At the DFT (PBEsol) level, CoPt3 in P4/mmm shows a bulk elastic modulus of 270 GPa.
At the PBEsol+DMFT level, Fe2Nb2O7 in C2/m shows a long-time d-shell moment in the paramagnet (maximum over sites) of 3.836 Bohr magnetons and a largest unscreened (instantaneous) d-shell local moment of 3.861 Bohr magnetons.
At the DFT (r2SCAN) level, CoPS (100) in P21/c (10.7 Å film) shows a specific surface energy of 0.77 J/m².
At the N12-SX level, Cd4ZnTe5 (100) in I-4 (15.2 Å film) shows a calculated bandgap of 1.66 eV. In experiments on bulk Cd4ZnTe5 (alloy, F-43m), the band gap is 1.57 eV (300 K, optical transmission cut-on).
At the DFT (PBEsol) level, a neutral Se interstitial in Zn7Se5Te2 in R3m (42-atom cell, from the pure elements) shows an E_form of 1.77 eV.
At the DD-r²SCANH level, an Ir-for-vanadium substitution in monazite-type LaVO4 (1 in 4) shows a calculated largest Eg near the Fermi energy of 3.635 eV and a calculated energy of the lowest unoccupied state relative to the highest occupied state of 3.635 eV. In the lab, LaVO4 (P21/c) shows an optical gap of 3.4 eV (roughly, from a Tauc plot that assumes an indirect gap, at room temperature, by diffuse reflectance, on a polycrystal).
According to DFT (PBEsol), neutral interstitial N in Rh4Cu5 in I4/mmm (27-atom cell, Rh-rich) has an E_form of 0.93 eV.
At the DFT (r2SCAN) level, Ga4AlBN4Sb2 in Cm shows an E_form of -0.11 eV/atom.